Computed values

zinc-blende ZnSe in F-43m | optB88-vdW | shear modulus (isotropic average) 26.6 GPa | isotropic Young's modulus 69.3 GPa | ν (polycrystalline) 0.302 | elastic modulus C11 80.4 GPa | elastic modulus C12 47.6 GPa | elastic modulus C13 47.6 GPa; vs observed: shear modulus = 29.1 GPa, Young's modulus = 75.4 GPa (polycrystal, ultrasonic pulse-echo overlap), Poisson's ratio = 0.28 (polycrystal, CVD), C11 = 85.7 GPa (cubic), C12 = 50.6 GPa (298 K)
B2 FeTi | GGA-PBE | bulk modulus 194 GPa
Pd2ZrIn intermetallic in Fm-3m | PET-OMATPES (a learned potential that was trained on r2SCAN), at its own relaxed structure and not DFT's | cell volume per atom 18 Å³ per atom
B2 cesium iodide | RPBE | bulk modulus 7 GPa; vs observed: bulk modulus = 12.6 GPa (CsCl type, 286 K, adiabatic, from single-crystal constants, ultrasonic pulse)
fersmite (calcium metaniobate) | GGA-PBEsol | cell volume per atom 12 Å³ per atom; vs observed: volume = 12.41 Å³/atom (diffraction)
thallium selenoiodide in P4/mnc | MS2 | ΔEf -0.5 eV per atom; vs observed: formation enthalpy = -609.7 kJ/mol (298 K, EMF)
perovskite rubidium cobalt fluoride | BLYP (remark: in its own antiferromagnetic order) | magnetic moment 0.0 Bohr magnetons per atom
barium mercury sulfide BaHgS2 in Pmc21 | optB88-vdW | theoretical direct gap Eg^dir 1.17 eV
Ruddlesden-Popper Ba2S4Zr | RPBE | a-axis lattice constant 5.047 Å | cell length c 15.980 Å; vs observed: a = 4.854, c = 15.911 Å (single crystal, 100 K, single-crystal X-ray diffraction)
europium iridium germanide EuIrGe3 in I4mm | vdW-DF-cx (remark: in its own antiferromagnetic order) | magnetic moment 0.0 Bohr magnetons per atom; vs observed: saturation moment per atom = 1.4 μB (single crystal, in a saturating field, high-field magnetization)
Hg3AsS4Br in P63mc, on the r2SCAN structure | CAM-B3LYP | theoretical energy band gap 5.0 eV; vs observed: optical gap = 2.43 eV (taken as an indirect gap, at room temperature, from a Tauc plot of absorption, on a single crystal)
1T-iron(II) iodide | r2SCAN+D4 | cell volume per atom 32 Å³ per atom
copper metaborate CuB2O4 | HSE06+D3 | magnetic moment 0.1 Bohr magnetons per atom
elpasolite cesium silver bismuth chloride | revPBE+D3 | bulk modulus 24 GPa
rock-salt sodium fluoride | revPBE+D3 | cell volume per atom 13 Å³ per atom; vs observed: volume = 12.44 Å³/atom (303 K, diffraction)
cesium sodium bismuth chloride in Fm-3m, geometry: r2SCAN-rVV10 | PBE0 | theoretical energy band gap 5.4 eV; vs observed: optical gap = 3.42 eV (UV-vis absorption)
magnesium oxide | vdW-DF3-opt2 | theoretical energy band gap 4.7 eV; vs observed: band gap = 8.0 eV (NaCl type)
CsCl-type IrLu | RPBE | magnetic moment 0.0 Bohr magnetons per atom
CsDyCdSe3 in Cmcm | SCAN | cell volume per atom 32 Å³ per atom; vs observed: volume = 31.00 Å³/atom (153 K, diffraction)
Nowotny–Juza lithium zinc phosphide | BEEF-vdW | ΔEf -0.6 eV per atom
tungsten oxytetrachloride in I4 | r2SCAN+rVV10 (remark: the highest of several in any direction) | ωLO(Γ) 930 cm-1
gamma-copper(I) iodide, geometry: r2SCAN-rVV10 | RPA | atomisation energy per atom 2.53 eV per atom; vs observed: cohesive energy = 125 kcal/mol (thermochemical cycle)
zircon-type lutetium phosphate | B3LYP | theoretical direct gap Eg^dir 8.15 eV; vs observed: optical gap = 8.6 eV (host exciton creation energy)
neodymium nickel boride Nd3Ni13B2 in P6/mmm | B3LYP | cell volume per atom 14 Å³ per atom; vs observed: volume = 13.14 Å³/atom (diffraction)
gaspéite (nickel carbonate) | RPBE | theoretical energy band gap 1.7 eV
tetragonal barium carbide | r2SCAN-L | ΔEf -0.1 eV per atom; vs observed: formation enthalpy = -18 kcal/mol, or -0.26 eV/atom (298 K)
LiNb3O8 in P21/c | DFT-LDA | theoretical direct gap Eg^dir 3.22 eV; vs observed: band gap = 3.71 eV (powder, diffuse reflectance)
Ba2Cu3O4Cl2 in I4/mmm | r2SCAN+rVV10 | atomisation energy per atom 4.62 eV per atom
rock-salt RbBr in Fm-3m | PET-OMat, harmonic, on a structure that the potential relaxed and DFT didn't (remark: without LO-TO splitting) | ω_max(Γ) 76 cm-1; vs observed: RbBr (Fm-3m): highest zone-centre phonon = 88 cm⁻¹ (film, far-infrared transmission)
AgTe in Pnma, on the r2SCAN structure | DD-RSH-CAM (remark: without spin–orbit coupling, which may invert its bands) | theoretical energy band gap 0.8 eV; vs observed: band gap = 0.73 eV (orthorhombic)
hauerite (manganese disulfide) | revPBE | spin magnetic moment of Mn 4.10 μ_B; vs observed: ordered moment = 5 μB (for Mn, 4.2 K)
Mg3N4SiSr in I41/a | SCAN | theoretical direct gap Eg^dir 3.48 eV